First-principles data

BaHf(BO3)2 [R-3c] was studied in GGA-PBEsol, where its volume equals 13 Å³/atom. As measured, BaHf(BO3)2 (R3c) has a volume of 13.00 Å³/atom (295 K, diffraction). Ir32In15B32P [C2/m] was studied in r²SCAN, where its volume equals 13 Å³/atom. Al$_{17}$La$_2$ [R$\bar{3}$m] was studied in r²SCAN, where its volume equals 18 Å³/atom. Within HSE, Sn$_2$In$_{10}$O$_{19}$ [Cmc2$_1$] is found to have a volume of 16 Å³/atom. SnCdSbP [Cc] was studied in r²SCAN+rVV10, where its volume equals 29 Å³/atom. Within r²SCAN+rVV10, PbS$_2$C$_2$N$_2$ [C2/c] is found to have a volume of 18 Å³/atom. When it is measured, the volume is 18.62 Å³/atom (diffraction). Ge3TeSe2 [P3m1] was studied in r²SCAN+rVV10, where its volume equals 24 Å³/atom. Within r²SCAN+rVV10, Ag2PbTeS2 [Imm2] is found to have a volume of 28 Å³/atom. Ba$_6$Ge$_2$O [P2$_1$/c] was studied in r²SCAN, where its volume equals 38 Å³/atom. Within r²SCAN+rVV10, ordered Hf$_{0.25}$Ti$_{0.75}$O$_2$ [P$\bar{1}$] is found to have a volume of 10 Å³/atom. Within r²SCAN, Ru$_2$BaSb$_2$ [I4/mmm] is found to have a volume of 25 Å³/atom. Within r²SCAN, ZrHf$_2$As [Cmcm] is found to have a volume of 20 Å³/atom. Within r²SCAN, ordered CsSe$_{0.5}$S$_{0.5}$ [P2$_1$/c] is found to have a volume of 44 Å³/atom. Within r²SCAN, Zr$_{18}$B [R$\bar{3}$m] is found to have a volume of 23 Å³/atom. Within r²SCAN+rVV10, HfP$_2$O$_6$F$_2$ [P$\bar{3}$m1] is found to have a volume of 13 Å³/atom. NiScP [Pnma] was studied in GGA-PBEsol, where its volume equals 14 Å³/atom. Ga$_3$CuHf$_2$ [Cm] was studied in r²SCAN, where its volume equals 16 Å³/atom. Within r²SCAN, TaV2O6 [P42/mnm] is found to have a volume of 11 Å³/atom. InAsS$_4$ [I$\bar{4}$] was studied in r²SCAN+rVV10, where its volume equals 25 Å³/atom. Within r²SCAN, Ba$_3$O$_2$ [I4$_1$md] is found to have a volume of 37 Å³/atom. Within r²SCAN, ordered Hg$_{0.75}$Cd$_{0.25}$Te [P$\bar{4}$3m] is found to have a volume of 35 Å³/atom. MnMgTe$_2$ [Pna2$_1$] was studied in r²SCAN+rVV10, where its volume equals 32 Å³/atom. Within r²SCAN, Rh$_2$BaGe$_2$ [I4/mmm] is found to have a volume of 21 Å³/atom. YSr$_4$Ba$_{11}$O$_{16}$ [I4/mmm] was studied in r²SCAN0, where its volume equals 19 Å³/atom.